DFT results

Calculations on HfZr2NbO8 (I-4) with MACE-MPA-0 (machine-learned potential) yield a frequency of the lowest Γ-point optical mode (negative values denote imaginary frequencies) of 89.71 cm^-1.

Calculations on rhombohedral Li2TaNbO6 (R-3, #148) ((10-10) plane strained biaxially by +2%) with PBE yield a lattice constant c of 14.13 Å, a calculated density of 5.707 g/cm³, an average nearest-neighbor distance of 2.006 Å, a minimum first-shell distance around O of 1.995 Å, a longest O bond length in the first coordination shell of 2.074 Å and a strain perpendicular to the (10-10) plane of -1.137 %.

With LDA+SOC, we obtain for CsCl-type CuZr an avg. Fermi velocity vF of 3.012 10⁵ m/s.

With GW (G₀W₀@PBE), we obtain for trigonal PtSnS2Se2 (P3m1, #156) a calculated minimum vertical band gap of 1.522 eV.

With LDA, we obtain for cubic Hf3SnO8 (P-43m, #215) (P = 5 GPa) a cell volume per atom of 10 A^3/atom.

Calculations on trigonal GeSSe (P3m1, #156) with r²SCAN yield a calculated minimum vertical band gap of 0.992 eV.

Calculations on tetragonal HfVN2 (P4/mmm, #123) with r²SCAN (remark: not the ground state) yield a density of electronic states g(E) within roughly 0.2 eV on either side of the Fermi level of 0.339 states/eV per atom, an avg. Fermi velocity vF of 4.740 10⁵ m/s, a degree of spin polarisation around EF of 44.39 % and a largest local spin magnetic moment μ_spin of 1.876 μB.

With LDA, we obtain for Cr2Te3 (R-3) (+3.6% uniaxial strain along [0001], other dimensions held) a magnetic moment of 0.0 μB/atom. Experimentally, unstrained Cr2Te3 (P-31c) has a net moment of 0.8 μB/atom (from magnetisation measurements).